Crystal  Space group  System  Functional  Result  expt.
BaInGe  P3m1  -  r2SCAN  basal-plane ρλ 25.20 10⁻¹⁶ Ω m²; c-axis resistivity–mean free path product 25.88 10⁻¹⁶ Ω m²  -
KSbS2  P-3m1  -  r2SCAN  lowest q = 0 optical phonon frequency ν_opt (minus sign if imaginary) -31.11 cm⁻¹; one-third of the trace of the high-frequency dielectric tensor 7.896; long-wavelength refractive index n∞ averaged over polarisation directions 2.810  -
ZrGe  Fm-3m  -  RPA@r2SCAN  E_f -0.76 eV atom⁻¹  -
hexagonal MoSi2  -  +1.8% shear, axes [1-100] and [0001]  r2SCAN+D3(BJ)  E(ε) − E(0) 2.141 meV atom⁻¹; shear stress τ 2.909 GPa  -
Ti2CuAl5  Cmmm  -  rev-vdW-DF2  atomic volume 15.1 A^3/atom  -
cubic BaFeO3  Pm-3m  -  r2SCAN  atomic volume 12.2 A^3/atom  BaFeO3 (R3m): volume 13.08 Å³/atom (293 K, diffraction)
YBr3  C2/m  -  r2SCAN+rVV10  E_f -2.37 eV atom⁻¹  YBr3 (R-3): formation enthalpy -845.6 kJ/mol (298 K, solution calorimetry in 4 N HX)
Hf2NbC3  P-3m1  uniaxial strain ε = +1.6% along [0001]  r2SCAN  mean transverse normal strain -0.317 %  -
In4GaP4As  I-4m2  -  PBEsol  K0 67 GPa  -
Al4BP5  R3m  -  r2SCAN  atomic volume 18.9 A^3/atom  -
Cs3FCl2  P-3m1  -  PBEsol  atomic volume 35.4 A^3/atom  -
WTiMo2S8  P-6m2  -  rVV10  E_f -1.02 eV atom⁻¹  -